Calculated properties

PBEsol predicts that tetragonal Ge₂SSe in No. 123 has a ΔE_f of -0.3 eV/atom.
PBEsol predicts that Au4In3Sn3 in P2/c has a ΔE_f of -0.1 eV/atom.
BLYP+D3(BJ) gives trigonal Ga₂In₄Se₅S in No. 156 (remark: doubtful: it includes the strain energy of another functional's geometry) a ΔE_f of -0.6 eV/atom.
RPA@r²SCAN gives rhombohedral CsI₃ in No. 166 a ΔE_f of -1.0 eV/atom. As measured, CsI3 (Pnma) has a formation enthalpy of -361.9 kJ/mol (298.15 K, National Bureau of Standards evaluation of measurements).